Al1 B2 Rh2 in No. 139 by DFT (LDA) → volume 11 Å³/atom
As3 Br4 Cd4 Sb1 in No. 8 by r2SCAN+D3(BJ) (remark: doubtful: it relaxed to a cell whose proportions differ from the given one's by over 8%) → volume 30 Å³/atom
Al2 Bi1 Ga2 P2 Sb1 in No. 25 by vdW-DF3-opt1 → volume 25 Å³/atom
I6 K2 Lu1 Tl1 in No. 146 by DFT-PBEsol → volume 44 Å³/atom
Co1 Mn4 Pd1 V6 in No. 139 by DFT-r2SCAN (remark: doubtful) → volume 14 Å³/atom
C1 Mo2 in No. 162 by PET-OMAD-S (machine-learned potential) → volume 12 Å³/atom
NbIr in P4/mmm, +0.8% biaxial strain in the (110) plane by vdW-DF-cx → volume 16 Å³/atom; vs experiment: unstrained NbIr (P4/mmm): volume 15.67 Å³/atom (diffraction)
La5LiS8 in I-4 by DFT-PBEsol → volume 23 Å³/atom
ordered Sn$_{0.25}$Si$_{0.75}$ in No. 8 by GFN1-xTB (tight binding) → volume 24 Å³/atom
Sr3BaO4 in Pm-3m by DFT-PBEsol → volume 18 Å³/atom
GeS2 in I-42d by DFT-r2SCAN → volume 24 Å³/atom; vs experiment: volume 22.88 Å³/atom (diffraction)
Cu2 Sn1 in No. 164 by DFT-HSE06 → volume 16 Å³/atom
Ga4C2SSe in I-4 by DFT-PBEsol → volume 16 Å³/atom
Ba2HfSe4 in I4/mmm by SevenNet-l3i5 (machine-learned potential) → volume 32 Å³/atom
In6AlAs6Sb in R3m by PET-MAD-S 1.6 (machine-learned potential) → volume 28 Å³/atom
Ba1 Ca2 S3 in No. 71 by DFT-r2SCAN → volume 27 Å³/atom